Calculated properties

formula  symmetry  case  observed  theory  calculated Eg^dir [eV]
CaPb2TeO6  C2/m  -  -  PBEsol  2.567
wurtzite zinc selenide  -  sheared by +1.8% between the [112̄0] and [11̄00] axes  unstrained ZnSe (wurtzite, P63mc): band gap = 2.8 eV (300 K, direct)  r2SCAN  1.877
Al₂As₃Ga  C222₁, orthorhombic  -  -  HSE06  2.112
Al₂As₅In₃  I4̄m2, tetragonal  lattice parameters set to In₃Al₂P₅ values  -  HSE06  1.665
Ca₆S₅Te  C2/m, monoclinic  -  -  HSE06  3.470
KRbS₄Sb₂  C2, monoclinic  -  -  TASK  2.769
Li2MgH4  I4/mmm  -  -  r²SCAN-L  4.556
scheelite-type scandium vanadate  -  -  ScVO4 (I41/amd): optical gap = 3.49 eV (77 K, lowest band of the luminescence excitation spectrum)  PBEsol  2.397
CaC2-type barium peroxide  -  biaxially strained by -4.5% in the (110) plane, cell otherwise fixed  -  HSEsol  3.557
GaAlB2N4  Amm2  -1.6% biaxial strain in the (001) plane  -  DD-PBE0  4.912
HgMgS₄Zn₂  P3m1, trigonal  -  -  ωB97X  6.611
hexagonal chromium disilicide  -  -1.2% strain applied along the [0001] axis  unstrained CrSi2 (P6222): smallest direct gap = 0.67 eV (optical absorption)  PBE0-1/3  2.960